Computed values

CsCl-type FeCo by r2SCAN meta-GGA => shear modulus μ 119 GPa, Young's modulus 297 GPa, Poisson's ratio 0.25, ρ 8.34 g/cm³, bulk modulus (K) 201 GPa, universal anisotropy index (5G_V/G_R + K_V/K_R − 6) 0.49 [experiment: density = 8.2 g/cm³ (wairauite), bulk modulus = 188 GPa (300 K)]
Zr2AuSb3 (space group P-4m2) by r2SCAN meta-GGA => free-carrier plasma energy without interband screening 4.07 eV, unscreened plasma energy (minimum over polarisation directions) 2.01 eV, lowest plasmon energy 16.00 eV, fraction of incident sunlight absorbed by an opaque specimen 47 %, luminous transmittance T_lum for a 10 nm thin film 31 %, hyperbolic bandwidth 0.00 eV
CaNi2GeP (space group I4mm) by r2SCAN meta-GGA => PDOS(E_F) of calcium 3d orbitals per eV per atom of Ca 0.35, PDOS(E_F) of nickel 3d orbitals per eV per atom of Ni 0.77, PDOS(E_F) of germanium 4s orbitals per eV per atom of Ge 0.039, PDOS(E_F) of germanium 4p orbitals per eV per atom of Ge 0.38, PDOS(E_F) of phosphorus 3p orbitals per eV per atom of P 0.38
Ba3In2PaO9 (space group P-3m1) by r2SCAN meta-GGA => electronic DOS at the Fermi energy 0.33 per eV per atom
C12H12CaN2O8 (space group P21/c) by r2SCAN+rVV10 => in-plane electron effective mass 5.0 m_e, conduction-band density-of-states effective mass 5.0 m_e, effective density of states in the conduction band at room temperature 2.8e+20 per cm³, energy separation between the two lowest conduction bands 0.00 eV, m_h* 18 m_e, hole effective mass parallel to the layers 16 m_e
C5H3NO3S (space group Pna21) by r2SCAN+SOC => spin-splitting energy ΔE (VB) 0.00 meV, magnitude of the conduction-band spin splitting 0.00 meV
ScTa2Ru (space group Immm) by r2SCAN meta-GGA => average interband ε₂ between 800 and 2500 nm 29
K(H3PO4)(H2PO4) (space group P21/c) by r2SCAN meta-GGA => K 3p orbital occupancy per atom 6.0, normalized first moment of the occupied K 3p projected density of states about the VBM -10.57 eV, H 1s orbital occupancy per atom 0.4, normalized first moment of the occupied H 1s projected density of states about the VBM -7.31 eV, P 3p orbital occupancy per atom 1.1, normalized first moment of the occupied P 3p projected density of states about the VBM -5.14 eV
Mg6GaAl2 (space group C2/c) by r2SCAN meta-GGA => maximum ρλ over the transport axes 18.6 ×10⁻¹⁶ Ω m²
SmAuSn (space group P63mc) by r2SCAN meta-GGA => Sn 5p orbital occupancy per atom 3.1, normalized first moment of the occupied Sn 5p projected density of states about E_F -3.06 eV
Y3CoPd (space group C2/m) by r2SCAN meta-GGA => E_form -0.33 eV per atom
La2Mg4CoPt (space group Amm2) by r2SCAN meta-GGA => atomic volume 23.4 Å³ per atom
La2NiPt3Al4 (space group P-4m2) by r2SCAN meta-GGA => Pt 5d orbital occupancy per atom 9.0, normalized first moment of the occupied Pt 5d projected density of states about E_F -3.87 eV, Al 3p orbital occupancy per atom 2.1, normalized first moment of the occupied Al 3p projected density of states about E_F -3.14 eV
ZrSb2 (space group Pnnm) by r2SCAN meta-GGA => 450 nm reflectance 52 %, 550 nm reflectance 50 %, 633 nm reflectance 52 %, 650 nm reflectance 52 %
CaAg2GaF8 (space group P2/m) by r2SCAN meta-GGA => N_V (300 K) 1.7e+21 per cm³, spacing between the uppermost valence band and the next one of like spin 0.22 eV, depth of the opposite-spin valence-band top below the VBM 0.30 eV
Hf6NiTe2 (space group P-62m) by r2SCAN meta-GGA => imaginary part of the interband dielectric function at 0.5 eV 39, imaginary part of the interband dielectric function at 0.75 eV 48, imaginary part of the interband dielectric function at 1 eV 34, imaginary part of the interband dielectric function at 1.25 eV 31, imaginary part of the interband dielectric function at 1.5 eV 32, imaginary part of the interband dielectric function at 2 eV 17
La2TeS2 (space group P-3m1) by r2SCAN meta-GGA => bandgap (r2SCAN, SOC not included) 2.16 eV
Li2Cd2SbP (space group R3m) by r2SCAN meta-GGA => shortest Li–P bond length 2.61 Å, shortest Cd–P bond length 2.63 Å, shortest Li–Sb bond length 2.82 Å
Zr5GeSb3 (space group P63/mcm) by r2SCAN meta-GGA (remark: metallic, and in good metals electrons carry most of the heat) => electronic heat conductivity λ_e at room temperature by the Wiedemann–Franz–Lorenz law 13 W/(m·K), bulk-to-shear modulus ratio 1.72, compressional wave velocity 5.26 km s⁻¹, transverse elastic wave velocity v_t 3.01 km s⁻¹, average speed of sound 3.34 km s⁻¹, Debye temperature T_D 359 K, minimum lattice thermal conductivity κ_min 0.82 W/(m·K)
RbNaPu2I8 (space group P2/m) by r2SCAN+U => theoretical direct gap E_g^dir 1.37 eV, theoretical band gap in the presence of spin-orbit coupling 1.37 eV
Ba5Ir2O10 (space group C2221), 193Ir Mössbauer spectroscopy by r2SCAN meta-GGA => iridium isomer shift referenced to metallic iridium 0.09 mm/s
Sc2Mn2Zn15 (space group R-3m) by r2SCAN meta-GGA => electronic DOS at the Fermi energy 0.36 per eV per atom
RbAg2SbSe4 (space group I-42m) by r2SCAN+rVV10 => principal component of the electric field gradient at the rubidium site 0.66 ×10²¹ V/m², rubidium electric field gradient (EFG) asymmetry parameter 0.00, size of the Rb NMR quadrupolar coupling C_Q 2.14 MHz, highest Rb NQR frequency 1.07 MHz, principal component of the electric field gradient at the silver site 8.98 ×10²¹ V/m², silver electric field gradient (EFG) asymmetry parameter 0.00
SrCaAu (space group Pnma) by r2SCAN meta-GGA => E_form -0.61 eV per atom